First-principles data

Within r²SCAN+rVV10, Ag2SbTe3 (Immm) is found to have a bulk elastic modulus of 62 GPa.

Within r2SCAN, TiAl3-type TaNi3 is found to have a cell volume per atom of 12.0 Å³/atom. Measurements on it find a volume of 12.26 Å³/atom (diffraction).

Within r²SCAN+rVV10, the (111) surface of Li2CuSb (F-43m) is found to have a γ_surf of 0.71 J m-2.

Within r²SCAN+rVV10, Sn5SbTe4 (I4/mmm) is found to have a D_calc of 6.59 g/cm³, an energy relative to the most stable decomposition products of 17 meV per atom, a cohesive energy of 3.23 eV/atom and a density of states at the Fermi energy of 0.24 per eV per atom.

The (102) facet of chalcopyrite CdSiAs2 was studied in r²SCAN+rVV10, where its γ_surf equals 0.79 J m-2.

Within vdW-DF3-opt2, Ba2CuZn intermetallic (P6_3/mmc, no. 194) is found to have a heat of formation of -0.16 eV/atom.

Within HSE06, ordered Mg0.75Hg0.25O (Cm, no. 8) is found to have a heat of formation of -2.03 eV/atom.

Within HSE06, calcium gallium selenide (CaGa2Se4) (I-4, no. 82) is found to have a calculated electronic band gap of 3.24 eV.

Y3AsO7 (Cmcm, no. 63) (treated as non-magnetic) was studied in r2SCAN, where its heat of formation equals -3.16 eV/atom.

Within r2SCAN, lanthanum zinc silicide (La6ZnSi2) (P-62m, no. 189) is found to have a D_calc of 6.06 g/cm³, an energy relative to the most stable decomposition products of 18 meV per atom, a cohesive energy of 4.28 eV/atom and a density of states at the Fermi energy of 1.07 per eV per atom.

Ta2NiRh5 intermetallic (Pbam, no. 55) was studied in r2SCAN, where its shear modulus μ equals 145 GPa and its elastic modulus equals 371 GPa.

The (0001) surface of Sc3Hf2Sb3 (P63/mcm) was studied in r2SCAN, where its γ_surf equals 1.30 J m-2.

BaAu2GeSe4 (I222, no. 23) was studied in HSE06, where its calculated smallest direct band-gap energy Eg,dir equals 1.04 eV.

Zr2Fe7 (C2/m) was studied in r2SCAN, where its calculated electronic band gap equals 0.00 eV.

Ca4Nb25O40 (P2/m) was studied in r²SCAN, for the best-conducting or the mean polarisation (remark: above a zero of ε1 at 0.56 eV that is too damped to count), where its Epl of the lowest plasmon mode (best-conducting or average polarization) equals 3.02 eV.

In3Se (R-3m) was studied in r²SCAN+rVV10, where its ratio of the two largest principal plasma energies (smaller/larger) equals 1, its flat-surface absorptance averaged over the solar spectrum equals 33 %, its light transmittance τv of a layer of thickness 10 nm under daylight illumination equals 16 %, its localized surface plasmon resonance quality factor −ε1/ε2 at 633 nm equals 0.36, its reflectance R at λ = 633 nm equals 65 % and its reflectance contrast between polarisations at 633 nm equals 3 points.

Within HSE06, ordered Ge0.25Si0.75Te (R3m, no. 160) is found to have a calculated electronic band gap of 0.18 eV.

Within r2SCAN, zirconium manganese antimonide (Zr5MnSb2) (I4/mcm, no. 140) is found to have a ratio of the two largest principal plasma energies (smaller/larger) of 0.58, a flat-surface absorptance averaged over the solar spectrum of 45 %, a light transmittance τv of a layer of thickness 10 nm under daylight illumination of 30 %, a localized surface plasmon resonance quality factor −ε1/ε2 at 633 nm of 0.04, a reflectance R at λ = 633 nm of 52 % and a reflectance contrast between polarisations at 633 nm of 5 points.

Within r2SCAN, barium niobium oxide (Ba4Nb2O9) (P-3c1, no. 165) is found to have a r2SCAN-calculated ε_inf of 3.96.

The (11-23) facet of zirconium oxide (Zr3O2) (R-3c, no. 167) was studied in r2SCAN, where its γ_surf equals 1.66 J m-2.

Cu2ZnSiTe2S2 (Fmm2, no. 42) (temperature: 300) was studied in r2SCAN, where its κph ∥ c (300 K, BTE, r2SCAN) equals 4.33 W m-1 K-1.

Within r2SCAN, Gd4SiS3 (R-3m, no. 166) is found to have a maximum atomic magnetic moment μ_max of 7.05 μB, a saturation magnetization of 0.00 T, a magnitude of the spin polarization at the Fermi level of 0.00 % and a magnetic energy difference ΔE = E_other − EFM (lowest-energy other order) of -31 meV per magnetic atom.

BaCdPF (P4/nmm) was studied in r2SCAN, where its bulk elastic modulus equals 53 GPa.

rhombohedral perovskite LaCuO3 was studied in r²SCAN+U, where its calculated smallest direct band-gap energy Eg,dir equals 1.14 eV.

Within r2SCAN, Sr3Ni4Zn4 (Immm) is found to have a shear modulus μ of 24 GPa and an elastic modulus of 63 GPa.

potassium tin telluride (K2SnTe2) (Cmc2_1, no. 36) was studied in r²SCAN+rVV10, averaged at 300 K, where its average hole effective mass equals 1.37 m_e.

barium lanthanum oxide (Ba2La2O5) (Pnma, no. 62) was studied in r2SCAN, where its r2SCAN-BTE κl ∥ a at 300 K equals 1.19 W m-1 K-1, its r2SCAN lattice thermal conductivity κL in the b direction at 300 K from the phonon Boltzmann equation equals 1.10 W m-1 K-1, its κph ∥ c (300 K, BTE, r2SCAN) equals 1.23 W m-1 K-1, its phonon mean free path at 50% cumulative lattice thermal conductivity at 300 K (BTE, r2SCAN) equals 6.8 nm, its isotopically pure average lattice thermal conductivity at 300 K (r2SCAN, BTE) equals 1.18 W m-1 K-1 and its r2SCAN BTE 4ph share of heat-carrying phonon scattering at T = 300 K equals 13.7 %.

The (10-16) facet of zinc titanium nitride (ZnTi6N4) (P6_3/mmc, no. 194) was studied in r2SCAN, where its γ_surf equals 2.14 J m-2.

Co2Ge3 (C2/c) was studied in r²SCAN, from the Fermi surface, where its average plasma frequency equals 1.66 eV.

lithium titanium oxide (Li2Ti4O9) (P-3c1, no. 165) was studied in HSE06, where its static εr equals 31.4.

Within AMSET without the carriers' screening of phonons (r²SCAN's bands fitted to HSE06's, with spin-orbit coupling), ordered SnTe0.25S0.75 (Pm, no. 6) is found to have an n-type carrier mobility at 600 K computed with AMSET of 29 cm²/Vs, a (S²σ)_max (n-type, T = 600 K, AMSET) of 25.1 μW/(cm K²), a Seebeck coefficient calculated with AMSET at 600 K and an electron concentration of 10¹⁹ cm⁻³ of -388 μV/K, a maximum figure of merit zT under electron doping at 600 K using an assumed lattice thermal conductivity of 0.69, an electron mobility μe at 600 K along the second-highest-mobility axis (AMSET) of 21 cm²/Vs and an electron POP scattering rate at 600 K (undoped crystal) of 102.5 per ps.

yttrium silicide (Y3Si5) (P-62c, no. 190) was studied in r2SCAN, where its redness minus yellowness (a* − b*) equals 2.1.